DFT results

Compound; Space group; System; Method; Computed E_gap [eV]; observed
ordered WS1.4Se0.6; Cm, no. 8; -; r2SCAN+D3(BJ)-ATM+SOC; 1.00; WS1.4Se0.6 (alloy, P63/mmc): optical gap = 1.81 eV (1 layer, micro-photoluminescence peak)
NaAgF2; C2/m; (100) surface, 13.6 Å film; HSE06; 3.62; -
Y2C(001) slab; Fd-3m, no. 227; t_film = 12.8 Å; HSE06; 0.00; bulk Y2C (R-3m): band gap = 0 eV (metallic, no gap)
ordered Sc2Ni3Si0.5Ge0.5; P-3m1, no. 164; -; HSE06; 0.00; -